Computed values

- monoclinic SrB<sub>2</sub>S<sub>4</sub> (Cc, monoclinic), Bi at the S position (site 2 of 4), substitution level 1/24: DFT-r2SCAN (remark: doubtful: the result may have an error that comes from the set-up or the analysis) largest single-site spin moment (m<sub>max</sub>) 0.197 Bohr magnetons
- PrO (Fm-3m): HSE12 largest single-site spin moment (m<sub>max</sub>) 2.357 Bohr magnetons
- hexagonal EuCdSn(10-10) surface (P6<sub>3</sub>mc, hexagonal), 4.2-Å-thick slab: LDA+U+SOC largest single-site spin moment (m<sub>max</sub>) 6.740 Bohr magnetons, largest orbital moment magnitude on any atom 0.019 Bohr magnetons
- orthorhombic lithium manganese(III) oxide (Fddd, orthorhombic): DFT-r2SCAN largest single-site spin moment (m<sub>max</sub>) 3.371 Bohr magnetons [measured: LiMnO2 (Pmmn): ordered moment = 3.69 μB (for Mn, at 11 K, by neutron diffraction, on a powder)]
- rhombohedral CoCuO<sub>3</sub>(11-20) surface (R-3, rhombohedral), 9.7-Å-thick slab: DFT-HSE06 largest single-site spin moment (m<sub>max</sub>) 0.943 Bohr magnetons
- rock-salt CaO (Fm-3m), Ge substituting for O, 1 in 27: DFT-r2SCAN (remark: doubtful) largest single-site spin moment (m<sub>max</sub>) 0.850 Bohr magnetons
- orthorhombic RbC<sub>2</sub>N<sub>2</sub>I<sub>3</sub> (Pmmn, orthorhombic), neutral vacant N site, 32-atom host supercell: PBE0 (remark: doubtful: differences from other cells or methods may come from unequal k-meshes, smearings or other settings) largest single-site spin moment (m<sub>max</sub>) 0.621 Bohr magnetons
- monoclinic LiH<sub>3</sub>O<sub>2</sub> (C2/m, monoclinic), neutral vacant H site (site 1 of 2), 48-atom host supercell: rVV10 (remark: doubtful: two programs disagree under rVV10) largest single-site spin moment (m<sub>max</sub>) 0.268 Bohr magnetons
- orthorhombic GeCu<sub>2</sub>O<sub>4</sub> (Fddd, orthorhombic): LAK (remark: not the ground state) largest single-site spin moment (m<sub>max</sub>) 0.696 Bohr magnetons [measured: GeCu2O4 (I41/amd): ordered moment = 0.89 μB (for Cu, 2 K, neutron powder diffraction)]
- monoclinic silver chromium thiophosphate (P2/c, monoclinic), sheet, 1 monolayer: DFT-r2SCAN (remark: not the ground state) largest single-site spin moment (m<sub>max</sub>) 2.890 Bohr magnetons
- monoclinic rubidium hydrogen sulfide (P2<sub>1</sub>/m, monoclinic), neutral vacant H site, 36-atom host supercell: DFT-r2SCAN (remark: doubtful: differences from other cells or methods may come from unequal k-meshes, smearings or other settings) largest single-site spin moment (m<sub>max</sub>) 0.506 Bohr magnetons
- tetragonal NbFeNiGa (I-4m2, tetragonal), Zn at the Fe position, substitution level 1/8: MVS (remark: doubtful) largest single-site spin moment (m<sub>max</sub>) 2.362 Bohr magnetons
- cubic FeNi<sub>3</sub>S<sub>4</sub> (P-43m, cubic): DFT-HSE06 (remark: doubtful) largest single-site spin moment (m<sub>max</sub>) 3.147 Bohr magnetons
- monoclinic LiFeSiO<sub>4</sub> (Pc, monoclinic), neutral vacant O site (site 3 of 4), 28-atom host supercell: DFT-r2SCAN largest single-site spin moment (m<sub>max</sub>) 3.900 Bohr magnetons
- triclinic VPt<sub>2</sub>S<sub>4</sub>Te<sub>2</sub> (P-1, triclinic): HISS largest single-site spin moment (m<sub>max</sub>) 1.897 Bohr magnetons
- PuOF (P4/nmm): DFT-r2SCAN largest single-site spin moment (m<sub>max</sub>) 4.971 Bohr magnetons
- monoclinic gadolinium niobate(010) surface (P2/c, monoclinic), 10.9-Å-thick slab: DFT-PBEsol largest single-site spin moment (m<sub>max</sub>) 6.868 Bohr magnetons
- monoclinic TiVO<sub>4</sub>(010) surface (P2<sub>1</sub>/m, monoclinic), 11.0-Å-thick slab: DFT-PBEsol largest single-site spin moment (m<sub>max</sub>) 0.915 Bohr magnetons
- cubic YbNi<sub>4</sub>Cd (F-43m, cubic): DFT-PBEsol largest single-site spin moment (m<sub>max</sub>) 0.206 Bohr magnetons
- tetragonal ZrVN<sub>2</sub> (P4/mmm, tetragonal): HSEsol largest single-site spin moment (m<sub>max</sub>) 1.888 Bohr magnetons
- cubic Rb<sub>2</sub>AgCoCl<sub>6</sub> (Fm-3m, cubic), Au at the Co position, substitution level 1/4: DFT-HSE06 largest single-site spin moment (m<sub>max</sub>) 2.286 Bohr magnetons
- trigonal RbCrS<sub>2</sub>O<sub>8</sub> (P-3, trigonal): DFT (LDA) largest single-site spin moment (m<sub>max</sub>) 2.956 Bohr magnetons
- UCu2Si2 (I4/mmm), (100) surface, 5.8 Å film: DFT-r2SCAN (remark: doubtful: the result may have an error that comes from the set-up or the analysis) largest single-site spin moment (m<sub>max</sub>) 2.701 Bohr magnetons
- K2MnF6 (Fm-3m): SOGGA11 largest single-site spin moment (m<sub>max</sub>) 2.665 Bohr magnetons
- rhombohedral K<sub>2</sub>AgNiBr<sub>6</sub>(10-10) surface (R-3, rhombohedral), 4.2-Å-thick slab: DFT-HSE06 largest single-site spin moment (m<sub>max</sub>) 1.675 Bohr magnetons
- orthorhombic MnNiS<sub>4</sub> (Imma, orthorhombic), N at the S position (next to 2 Mn and 1 Ni), doped with 12.5% nitrogen: r2SCAN+rVV10 (remark: not the ground state; doubtful: the result may have an error that comes from the set-up or the analysis) largest single-site spin moment (m<sub>max</sub>) 2.586 Bohr magnetons
- Rb4AuICl2 (P2/m), O substituting for Cl (site 2 of 2), 1 in 8: DFT-HSE06 (remark: doubtful) largest single-site spin moment (m<sub>max</sub>) 0.983 Bohr magnetons
- K2MnH6 (Fm-3m), (110) surface, 8.6 Å film: DFT-HSE06 largest single-site spin moment (m<sub>max</sub>) 2.672 Bohr magnetons
- NaBa<sub>2</sub>RuO<sub>6</sub>, (110) film, ~12 Å thick, outermost O replaced by S: DFT-HSE06 largest single-site spin moment (m<sub>max</sub>) 1.330 Bohr magnetons
- trigonal Hf<sub>2</sub>Zr<sub>3</sub>CrN<sub>6</sub> (P-3m1, trigonal), Mo at the Hf position, substitution level 1/6: HSE12s largest single-site spin moment (m<sub>max</sub>) 2.543 Bohr magnetons
- reidite (zirconium orthosilicate), Ru at the Zr position, substitution level 1/4: DFT-r2SCAN (remark: doubtful) largest single-site spin moment (m<sub>max</sub>) 1.350 Bohr magnetons
- orthorhombic Ag<sub>2</sub>MnSbSe<sub>4</sub> (Pmn2<sub>1</sub>, orthorhombic): DFT-HSE06 largest single-site spin moment (m<sub>max</sub>) 4.402 Bohr magnetons